| Crystal | Space group | System | Method | Remark | Magnetization M [Bohr magnetons per atom] | measured |
|---|---|---|---|---|---|---|
| CrMnAs2 | - | thin (010)-oriented layer, slab thickness of about 12 Å, surface indexed in the ordered cell | PBEsol | - | 0.93 | - |
| orthorhombic CoPd (100) | Pmmn | thickness t = 6.6 Å | r2SCAN | - | 1.21 | - |
| face-centered cubic nickel (111) | - | thickness t = 9.9 Å | LDA | - | 0.59 | - |
| tetragonal Ni2MnGa | I4/mmm | - | PBE | - | 1.02 | Ni2MnGa (L21, Fm-3m): saturation moment per atom = 1.04 μB (spontaneous magnetisation at 4.2 or 5 K) |
| NiSi | - | (010) film, about 10 Å thick, with Co for the outermost Ni | PBEsol | - | 0.05 | - |
| GeCrTe3 | R-3 | - | LDA | - | 0.60 | net moment = 0.6 μB/atom (roughly, at 2 K, by SQUID magnetometry, on a single crystal) |
| orthorhombic WVO4 (100) | Cmmm | thickness t = 10.0 Å | PBE | - | 0.28 | - |
| monoclinic MnSbS2Br (010) | C2/m | thickness t = 7.6 Å | PBEsol | - | 1.00 | - |
| orthorhombic iron monoboride (001) | Pnma | thickness t = 4.0 Å | PBEsol | - | 0.99 | - |
| LiLa2RuO6 | P21/c | - | r2SCAN+D3(BJ)-ATM | not the ground state | 0.30 | - |
| cubic CoAu3 | Pm-3m | - | PBEsol | not the ground state | 0.38 | - |
| monoclinic cobalt(II) niobate | C2/m | - | PW91+U | - | 0.33 | - |
| CrOCl | Pmmn | - | PBE | - | 1.00 | - |
| orthorhombic MoFe2B4 (001) | Immm | thickness t = 18.8 Å | PBEsol | - | 0.28 | - |
| VCrBr6 | - | free-standing 2D crystal | WC | - | 0.62 | - |
| tetragonal RbFe2As2 | I4/mmm | - | PBE | - | 0.33 | - |
| L10 FePt | P4/mmm | (110) surface, 11.4 Å film | PBEsol | - | 1.64 | - |
| tetragonal Fe2CoPd (110) | P4/mmm | thickness t = 7.6 Å | PBEsol | - | 1.95 | - |
| tetragonal Ta2RuCo (110) | P4/mmm | thickness t = 6.4 Å | r2SCAN | not the ground state | 0.20 | - |
| ZrVSe4 | Pc | (010) surface, 19.0 Å film | PBEsol | - | 0.17 | - |
| Heusler MnNi2Al (110) | - | thickness t = 6.1 Å | PBEsol | - | 1.02 | - |
| VSe | P63/mmc | - | PBE | - | 1.04 | - |
| inverse Heusler Mn2RuSi | - | - | PBE | doubtful | 0.50 | - |
| L12 MnNi3 | Pm-3m | - | PBE | - | 1.20 | saturation moment per atom = 1.015 μB (ordered, annealed 3 weeks at 470 C, extrapolated to infinite field and 0 K, specific magnetization) |